Formula  Space group  Case  Method  Remark  Result  observed
Fe₅Al₄Si  P4/mmm, No. 123  -  PET-OMat-S (machine-learned potential)  -  C44 134.2 GPa; Poisson's ratio νH in the Hill approximation 0.273; longitudinal sound speed in the polycrystalline material 7.118 km/s; vt (polycrystal) 3.980 km/s; θD^el 583.2 K  -
MgIr2C6  Cmmm  -  MS1  doubtful: it includes the strain energy of another functional's geometry  ΔEf 2.0 eV/atom  -
D019 WCo₃  P6₃/mmc, No. 194  +1.6% biaxial strain in the (10-10) plane  PBEsol  -  atomic volume 11 Å^3/atom  unstrained WCo3 (P63/mmc): volume 11.69 Å³/atom (diffraction)
WSi₂C₃  Cmc2₁, No. 36  -  PET-OMat-S (machine-learned potential)  -  atomic volume 11 Å^3/atom  -
V₅CrRu₄  P4/mmm, No. 123  -  r²SCAN  -  length of lattice vector a 2.957 angstrom; c 14.95 angstrom; mass per unit volume 9.033 g/cm³; average nearest-neighbor distance 2.548 angstrom  -
FeCo6Pd  Pmm2  -  HSE06  -  computed energy band gap 0.0 eV  -
Hf₃ZrBi₂As₂  P3m1, No. 156  -  PBEsol  -  K0 113 GPa  -
Au₃Ag₄  Immm, No. 71  +2.25% uniaxial strain along [100]  r²SCAN  -  longest Ag–X distance (X = first-shell neighbor) 2.969 angstrom; average transverse strain -0.845 %  -
HfTi5C4  P3m1  at 4 GPa  OFR2  -  electronic DOS in a window of about ±0.2 eV centered on the Fermi energy 0.325 states/eV per atom  -
SrGeP2O8  C2/m  -  LAK  -  ΔEf -2.6 eV/atom  -
AuCu4Mg3Zn  Fmm2  -  r²SCAN  -  ΔEf -0.1 eV/atom  -
Ga₂Al₄P₃As₃  Pm, No. 6  -0.5% biaxial strain in the (001) plane  GFN1-xTB (tight binding)  -  atomic volume 22 Å^3/atom  -
Tl4Sb3PS4  Cm  -  r²SCAN  -  electronic DOS in a window of about ±0.4 eV centered on the Fermi energy 0.159 states/eV per atom  -
alpha-CF4  C2/c  at 0.5 GPa  HSE06+D3  -  length of lattice vector a 8.378 angstrom; unit cell dimension b 4.208 angstrom; c 8.188 angstrom; mass per unit volume 2.321 g/cm³; average nearest-neighbor distance 1.325 angstrom; distance from fluorine to the closest atom in its first coordination shell 1.325 angstrom  CF4 (C2/c): a = 8.435, b = 4.32, c = 8.48 Å (diffraction, on the paper's own axes)
MnCr₂SiSe₆  R3, No. 146  -2% biaxial strain in the (0001) plane  HSE06  -  maximum local spin moment 4.507 μB; strain-induced change in total energy 7.834 meV/atom; mean biaxial stress (tension positive) -3.094 GPa  -
Cu₄SnSb  P4mm, No. 99  -  LDA  -  ΔEf 0.0 eV/atom  -
NbTi₂SSe₅  P3m1, No. 156  -  rev-vdW-DF2  -  electronic DOS in a window of about ±0.2 eV centered on the Fermi energy 0.460 states/eV per atom  -
AuZn₂Pb  P4/mmm, No. 123  on the lattice of AuZn2Ga  r²SCAN  -  reflectance at 589 nm 76.64 %; n at 589 nm 2.888; imaginary refractive index (589 nm) 5.860; n at 193 nm 0.884; imaginary refractive index (193 nm) 1.790  -
Zr₃NbIn₂C₂  P3m1, No. 156  -  WC  -  electronic DOS in a window of about ±0.2 eV centered on the Fermi energy 0.361 states/eV per atom  -
ordered Si₁.₅Ge₀.₅C  Cm, No. 8  -1.5% biaxial strain in the (001) plane  LDA  -  atomic volume 13 Å^3/atom  -
AgGaGeSe₄  I-4, No. 82  -  PBEsol  -  K0 36 GPa  -
C22H24O4  P-1  -  r2SCAN+rVV10  doubtful: the cell isn't fully relaxed  ΔEf -0.2 eV/atom  -
LiF₂H  R-3m, No. 166  +3% biaxial strain in the (11-20) plane  LDA  -  strain-induced change in total energy 6.427 meV/atom; mean biaxial stress (tension positive) 4.816 GPa  -
Sr₃SnTe₄  Pmm2, No. 25  -  PBEsol  -  average electron effective mass 0.34 m0  -